Within PET-OMat-S+D3(BJ) (machine-learned potential), Sc3GaN4 (I4/mmm) (remark: without LO-TO splitting) is found to have a highest optical phonon frequency at Γ of 573 1/cm.

Within mBEEF, BeCa7 (P-6m2) is found to have a calculated band gap of 0.00 eV.

Within M06-SX, CoPtNi2N (P4/mmm) (remark: not the ground state; doubtful) is found to have a magnetization M of 0.25 μ_B/atom.

Within DFT-PBEsol, Ga5Al3Sb4As4 (Amm2) is found to have a volume per atom of 25.7 Å³ per atom.

Pb2Cd2SeTe3 (R3m) was studied in DFT-r2SCAN, where its volume per atom equals 39.1 Å³ per atom.

Within PBEsol+DMFT, ZnPdF6 (R-3) is found to have a maximum long-time d-shell magnetic moment in the paramagnetic phase of 0.069 μ_B and a largest instantaneous d-electron local moment of 1.015 μ_B.

Within PBEsol+DMFT, Pd3MnO6 (Cmmm) is found to have a maximum long-time d-shell magnetic moment in the paramagnetic phase of 4.780 μ_B and a largest instantaneous d-electron local moment of 4.803 μ_B.

Within AM05, Fe2Si (P-3m1) is found to have a volume per atom of 10.4 Å³ per atom.

PbCo2La2Si (P4mm) was studied in DFT-r2SCAN, where its enthalpy of formation equals -0.44 eV per atom.

Within DFT-HSE06, ordered Ga0.25Al0.75N (Amm2) (under uniaxial strain of +1% in the [100] direction) is found to have a calculated band gap of 4.50 eV. In the lab, Ga0.25Al0.75N (alloy, wurtzite, P63mc) shows a band gap of 5.25 eV (film, 300 K, deep-UV photoluminescence).

Within SevenNet-l3i5 (machine-learned potential), AgMgF4 (P21/c) (remark: doubtful: the cell is unstable against strain in DFT) is found to have a compression modulus of 62 GPa.

NbTa3As4P4 (P1) was studied in DFT-HSE06, where its mixing energy relative to NbAsP and TaAsP in the C2/m structure equals -0.485 meV/atom.

Within DFT-PBEsol, SnTi3 (I4/mmm) is found to have a DOS within ~0.2 eV of E_F of 1.113 states/eV per atom, an average electron speed at the Fermi level of 2.419 10⁵ m/s, a Drude ħω_p (rms average over x, y and z) of 3.367 eV, an in-plane Drude plasma frequency of 3.540 eV, an orientationally averaged ρλ figure of merit of 12.74 10⁻¹⁶ Ω m² and a basal-plane resistivity scaling figure of merit (ρ_0λ) of 12.37 10⁻¹⁶ Ω m².

Within r2SCAN+SOC, WBi2O6 (Aea2) (under uniaxial strain of -2.25% in the [010] direction) is found to have a calculated direct band gap of 2.488 eV.

Rh2TaHf3 (P4/mmm) was studied in DFT-PBEsol, where its ρλ along the c-axis equals 42.31 10⁻¹⁶ Ω m².

Within r2SCAN+SOC, AuPd2Zr (I4/mmm) (P = 5 GPa) is found to have a DOS within ~0.2 eV of E_F of 0.313 states/eV per atom and an average electron speed at the Fermi level of 6.031 10⁵ m/s.